r²SCAN+U predicts that LaNiO3 in R-3c has a d(log moment)/d(log volume) of 1.41 and a hydrostatic bulk modulus of 174 GPa. Measurements on it find a bulk modulus of 188 GPa (powder, room-temperature measurement).

r²SCAN gives CrPd5As in P4/mmm a d(log moment)/d(log volume) of 0.44 and a hydrostatic bulk modulus of 160 GPa.

r²SCAN gives Ni$_{3}$Pt in Pmm2 a d(log moment)/d(log volume) of 1.01 and a hydrostatic bulk modulus of 210 GPa.

r²SCAN gives LaSc$_{3}$Y in C2/m a d(log moment)/d(log volume) of 12.0 and a hydrostatic bulk modulus of 42.8 GPa.

r²SCAN gives CrInS$_{3}$Zr in Cmcm a d(log moment)/d(log volume) of 0.33 and a hydrostatic bulk modulus of 38.1 GPa.

r²SCAN gives NiRu$_{5}$Zr$_{6}$ in Immm a d(log moment)/d(log volume) of 1.82 and a hydrostatic bulk modulus of 181 GPa.

r²SCAN predicts that Ag$_{2}$Mn$_{3}$S$_{6}$ in C2/m has a d(log moment)/d(log volume) of 0.06 and a hydrostatic bulk modulus of 42.2 GPa.

r²SCAN gives Cr$_{2}$GaV in P4$_{2}$/mmc a d(log moment)/d(log volume) of 2.12 and a hydrostatic bulk modulus of 107 GPa.